Calculated properties

With HSE06, we obtain for TlCdBr2Cl (space group P4/mmm, no. 123) a computed electronic band gap of 2.36 eV. With HSE06, we obtain for Ni4PdPt5 (space group Pmmm, no. 47) a computed electronic band gap of 0.00 eV. With r²SCAN, we obtain for YMg2Cu9 (space group P63/mmc, no. 194) a computed electronic band gap of 0.00 eV. When it is measured, the band gap is 0 eV (a metal, no gap). Calculations on BaLaGaS4 (space group P21/m, no. 11) with HSE06 yield a computed electronic band gap of 2.49 eV. With HSE06, we obtain for AgPd2Se4 (space group Fd-3m, no. 227) a computed electronic band gap of 0.00 eV. Calculations on SrNi3Sn2 (space group P63/mmc) with HSE06 yield a computed electronic band gap of 0.00 eV. With r²SCAN+rVV10, we obtain for Pb3Se2I2 (space group C2/m, no. 12) a computed electronic band gap of 1.49 eV. Calculations on Y3Rh2Au (space group P4/mmm, no. 123) with r²SCAN yield a computed electronic band gap of 0.00 eV. With HSE06, we obtain for CsRbCu2ZrSe4 (space group P2, no. 3) a computed electronic band gap of 2.64 eV. Calculations on YIn5 (space group Cmmm, no. 65) with r²SCAN yield a computed electronic band gap of 0.00 eV. Calculations on Ca5NbN5 (space group Pbcm, no. 57) with HSE06 yield a computed electronic band gap of 2.52 eV. Calculations on La4Bi2AsP (space group P2/m, no. 10) with r²SCAN+rVV10 yield a computed electronic band gap of 0.00 eV. Calculations on EuF3 (europium(III) fluoride) (space group P-3m1, no. 164) with HSE06 yield a computed electronic band gap of 4.94 eV. Calculations on Cs2Li2ThTe4 (space group C2/m, no. 12) with HSE06 yield a computed electronic band gap of 2.07 eV. With HSE06, we obtain for SbXeF7 (space group P21/c) a computed electronic band gap of 4.69 eV. With HSE06, we obtain for NiMn2SnO6 (space group P1, no. 1) a computed electronic band gap of 1.82 eV. Calculations on TlPb2LaSe4 (space group P2/m, no. 10) with HSE06 yield a computed electronic band gap of 1.16 eV. Calculations on CuNiSe2 (space group P-1, no. 2) with HSE06 yield a computed electronic band gap of 0.00 eV. With HSE06, we obtain for Sn3Se2Cl2 (space group C2/m, no. 12) a computed electronic band gap of 0.98 eV. Calculations on Mg16Al12Sb (space group Cm) with r²SCAN yield a computed electronic band gap of 0.00 eV. Calculations on C10H11CoNO8 (space group P21) with HSE06 yield a computed electronic band gap of 3.47 eV. Calculations on SrAt2 (space group P-3m1) with HSE06 yield a computed electronic band gap of 3.71 eV. With HSE06, we obtain for Fr3V3O8 (space group P-3m1, no. 164) a computed electronic band gap of 2.59 eV. Calculations on MgMnSn (space group Pnma) with r²SCAN yield a computed electronic band gap of 0.00 eV.